Simulation summary

| formula | symmetry | method | remark | result | measured |
|---|---|---|---|---|---|
| inverse spinel Fe₂MgO₄ | Imma, orthorhombic | vdW-DF-cx | the same as without the splitting, since it is a metal in vdW-DF-cx | maximum phonon frequency at Γ with the non-analytical term correction 623 cm-1 | - |
| perovskite MgKF₃ | Pm3̄m, cubic | LAK | - | volume per atom 12.5 Å^3/atom | volume 12.67 Å³/atom (diffraction) |
| In₂Li₂SiSe₆ | Cc, monoclinic | HSE06 | - | calculated VBM–CBM gap 2.51 eV | optical gap 2.54 eV (at an unstated temperature) |
| trirutile-type Ta₂MgO₆ | - | PBEsol | - | unit-cell edge length a 4.727 angstrom; unit cell dimension c 9.176 angstrom | a = 4.719, c = 9.2 Å (tri-rutile, powder, diffraction) |
| tetragonal AuCsCl₃ perovskite | - | vdW-DF-cx | - | enthalpy of formation -1.20 eV/atom | - |
| siderite (FeCO₃) | R3̄c, rhombohedral | LAK | - | local spin moment on Fe 3.47 Bohr magnetons | ordered moment 5 μB (calcite type, for Fe, neutron diffraction) |
| PbAlO(BO3) | Pnma | r2SCAN | - | unit-cell edge length a 7.026 angstrom; b 5.747 angstrom; unit cell dimension c 8.044 angstrom | a = 6.921, b = 5.713, c = 8.021 Å (295 K, powder neutron diffraction, on the paper's own axes) |
| SnP₂S₆ | R3, rhombohedral | revPBE | it relaxed far from the starting structure | enthalpy of formation -0.24 eV/atom | - |
| KB₃O₅ | P2₁/c, monoclinic | r2SCAN+D3 | - | enthalpy of formation -2.60 eV/atom | KB3O5 (phase not stated): formation enthalpy -2.6679 eV/atom (polycrystal, 298 K, solution calorimetry) |
| CuAs2O4 | P42/mbc | MS2 | - | enthalpy of formation -1.11 eV/atom | - |
| Na2ZnSn2S6 | Fdd2 | revPBE | - | unit-cell edge length a 13.284 angstrom; b 24.500 angstrom; unit cell dimension c 7.600 angstrom | a = 12.951, b = 23.58, c = 7.285 Å (293 K, diffraction, on the paper's own axes) |
| TbN | Fm3̄m, cubic | r2SCAN+D4 | - | bulk modulus B 174 GPa | bulk modulus 176 GPa (high-pressure X-ray powder diffraction to 43 GPa) |